When cubic perovskite RbGeI3 is calculated with WC, the calculated Eg (direct) is 0.419 eV.

We ran HSE06@PBE on Y2TaNbO8 in No. 3 (under an applied pressure of 12 GPa) and found that its calculated Eg (direct) is 5.852 eV.

We ran DFT (PBEsol) on tetragonal BaO2 and found that its calculated Eg (direct) is 2.091 eV.

We ran RPBE on Sc6InN7 in No. 166 (under an applied pressure of 4 GPa) and found that its calculated Eg (direct) is 1.195 eV.

When KAu3S2 in C2/m (-0.75% biaxial strain in the (001) plane) is calculated with HSE06@PBE, the calculated Eg (direct) is 2.164 eV.

When PbSi9 in I-4 is calculated with HSE06@PBE, the calculated Eg (direct) is 1.656 eV.

We ran HSE06 hybrid DFT on KRbAl2Ge2O8 in No. 143 ((0001) biaxial strain, ε = +3%) and found that its calculated Eg (direct) is 5.222 eV.

When 3C-SiC in No. 216 ((001) biaxial strain, ε = -3%) is calculated with PBE0@PBE, the calculated Eg (direct) is 6.387 eV. Experimentally, unstrained SiC (cubic, F-43m) has a smallest direct gap of 6.0 eV (300 K).

We ran HSE06@PBE on ZnO in F-43m (-0.8% uniaxial strain along [111]) and found that its calculated Eg (direct) is 2.350 eV. Experiment gives unstrained ZnO (zinc blende, F-43m) a band gap of 3.27 eV.

We ran PBE+U on rutile-type CoF2 and found that its calculated Eg (direct) is 3.422 eV.

We ran PBE0@PBE on KAgPdBr4 in Pmmm and found that its calculated Eg (direct) is 3.036 eV.

When ε-FeSi (+2% equibiaxial strain in (111), other strain components zero) is calculated with GW (G₀W₀@PBE) (remark: doubtful: the step to a band edge, which was taken from another method's bands, may not hold here), the calculated Eg (direct) is 0.188 eV. Experimentally, unstrained FeSi (cubic FeSi (B20), P213) has a smallest direct gap of 0.07 eV (single crystal, 7 K, spectroscopic ellipsometry).